* InGaSe2 [P3m1]: HSE06@PBE calculated minimum vertical band gap 1.143 eV
* (112̄0) SnGeSiO₆ surface [P312, No. 149], film 9.6 angstroms in thickness: hybrid DFT (HSE06) calculated minimum vertical band gap 3.458 eV
* (101̄0) Zn₆S₅Se surface [P31m, No. 157], film 5.7 angstroms in thickness: hybrid DFT (HSE06) calculated minimum vertical band gap 3.720 eV
* Pb₂SeTe [P4/nmm, No. 129]: DFT (PBEsol) calculated minimum vertical band gap 0.284 eV [experiment: PbSe0.5Te0.5 (alloy, Fm-3m): band gap 0.3 eV (300 K, optical gap)]
* Cs2PbF2Cl2 [I4/mmm], (100) surface, 7.3 Å film: hybrid DFT (HSE06) calculated minimum vertical band gap 4.736 eV
* BiSb3Se6 [P21/m], (100) surface, 11.4 Å film: hybrid DFT (HSE06) calculated minimum vertical band gap 1.168 eV
* (112̄0) MgCd₂S₂Te surface [P3m1, No. 156], film 10.6 angstroms in thickness: DFT (r2SCAN) calculated minimum vertical band gap 1.737 eV
* Ba3In2Bi4 [C2/m], (010) surface, 7.4 Å film: hybrid DFT (HSE06) calculated minimum vertical band gap 0.548 eV